Computed values

Ti₂IrCo₅ (Amm2)
functional: DFT (PBEsol)
mass per unit volume: 10.36 g cm⁻³
average nearest-neighbor distance: 2.476 Å
unit-cell parameter a: 4.099 Å
lattice constant b: 5.142 Å
cell length c: 8.861 Å
average distance from the Ti site to its 12 nearest neighbors: 2.561 Å

Ge₃Si₅ (Amm2)
functional: WC
remark: doubtful: the gap is so narrow that the bands may be inverted
CBM effective mass: 0.33 m₀

TaTe2, sheet, +4.5% biaxial strain in its plane
functional: DFT-LDA
remark: without LO-TO splitting
highest-frequency Γ mode without LO–TO splitting: 189 cm⁻¹

TiTaMo4 (Amm2), +2.4% uniaxial strain along [001]
functional: AM05
DOS within ~0.2 eV of EF: 0.661 states/eV per atom

Li2TiSiO5 (P4/nmm)
functional: DFT (PBE)
CBM effective mass: 2.14 m₀

ZrHfS₄ (P4̄m2)
functional: optB88-vdW
remark: doubtful: it includes the strain energy of another functional's geometry
E_f: -1.71 eV atom⁻¹

Ti₃V₂N₅ (Immm), -1.5% uniaxial deformation along [100], cell otherwise fixed
functional: r2SCAN meta-GGA
DOS within ~0.2 eV of EF: 0.620 states/eV per atom
strain energy Es: 3.861 meV/atom
uniaxial normal stress (compression negative): -8.609 GPa

HfTi₃Si₄ (Pm)
functional: DFT (PBE)
unit-cell parameter a: 5.079 Å
lattice constant b: 3.681 Å
cell length c: 6.641 Å
mass per unit volume: 5.810 g cm⁻³
average nearest-neighbor distance: 2.513 Å
lattice angle β of the conventional cell: 90.51 degrees

W₂Sn₂S₅Te₃ (P3m1), +1% isotropic strain within the (0001) plane
functional: rev-vdW-DF2
mean atomic volume: 23.1 Å3/atom

WMoN₂ (Imm2), -0.8% isotropic strain within the (010) plane
functional: DFT (PBEsol)
calculated E_gap: 0.00 eV

Sn2Ge5Si (I-42m), +1% biaxial strain in the (001) plane
functional: DFT (PBEsol)
relative change in the (001) interplanar spacing: -0.854 %

magnesium thioaluminate (MgAl₂S₄), isolated sheet
functional: rev-vdW-DF2
mean 2D Young's modulus: 114.1 N/m

Mn₂Co₂₁B₆ (Fm3̄m)
functional: DFT (PBE)
mean atomic volume: 9.7 Å3/atom

SnSi₅ (Imm2)
functional: vdW-DF-cx
remark: without LO-TO splitting
highest-frequency Γ mode without LO–TO splitting: 501 cm⁻¹

phi-AgIn2 (I4/mcm), -0.8% biaxial strain in the (001) plane
functional: DFT-LDA
remark: doubtful: the k-mesh, or the interpolation on it, may be too coarse
DOS within ~0.2 eV of EF: 0.368 states/eV per atom
strain energy Es: 0.849 meV/atom
mean in-plane stress σ∥ (positive = tensile): -1.049 GPa

Sn5SSe2Te2 (Imm2)
functional: PET-MAD-S 1.6 (machine-learned potential)
lowest zone-centre optic mode frequency (negative when imaginary): -101.3 cm⁻¹

TaNbO₅ (P1)
functional: r2SCAN meta-GGA
E_f: -2.93 eV atom⁻¹

Ti₃C₂Si MAX phase, +1% strain applied along the [11̄00] axis
functional: DFT (PBEsol)
DOS within ~0.4 eV of EF: 0.303 states/eV per atom
strain energy Es: 1.190 meV/atom
uniaxial normal stress (compression negative): 3.425 GPa

tellurium (Te) (Pm3̄m)
functional: r2SCAN meta-GGA
mean atomic volume: 32.4 Å3/atom
expt.: Te (P3221): volume 33.77 Å³/atom (diffraction)

AgInO2 (R-3m), at 20 GPa
functional: DFT (PBE)
mean atomic volume: 12.1 Å3/atom

Fe₂PtNi₅ (Pmmm), -2% isotropic strain within the (001) plane
functional: DFT (PBE)
mean atomic volume: 11.6 Å3/atom

In5NP3As (Cc), Cc order with 47% unlike pairs
functional: PBE+D3(BJ)
ΔE vs. Cm order: -0.015 meV/atom

InGaAlAs₃ (Pmm2)
functional: SCAN
CBM effective mass: 0.06 m₀

OsSbS (P2₁/c), +1.5% strain applied along the [100] axis
functional: DFT (PBEsol)
CBM effective mass: 0.76 m₀

PtCu₃ (Pm3̄m)
functional: LAK
remark: doubtful
mean Fermi velocity ⟨vF⟩: 6.682 10⁵ m/s

diindium pentatelluride (In₂Te₅) (I4/m)
functional: AM05
hole effective mass (harmonic mean over directions): 0.377 m₀

LaCo₂Si (R3̄m)
functional: SCAN
remark: doubtful: it includes the strain energy of another functional's geometry
E_f: -0.38 eV atom⁻¹

Ir₃NiGeSi₃ (Pm)
functional: revTPSS
DOS within ~0.2 eV of EF: 0.255 states/eV per atom

In₇As₃Sb₄ (Cm)
functional: DFT (PBEsol)
E_f: -0.11 eV atom⁻¹

TaNbC₂ (R3̄m)
functional: DFT (PBEsol)
DOS within ~0.2 eV of EF: 0.335 states/eV per atom
mean Fermi velocity ⟨vF⟩: 7.514 10⁵ m/s

yttrium sesquicarbide (Y₂C₃) (I4̄3d)
functional: r2SCAN meta-GGA
DOS within ~0.4 eV of EF: 0.333 states/eV per atom

LaBiGa₂O₆ (P4/mmm)
functional: SevenNet-l3i5 (machine-learned potential)
mean atomic volume: 11.9 Å3/atom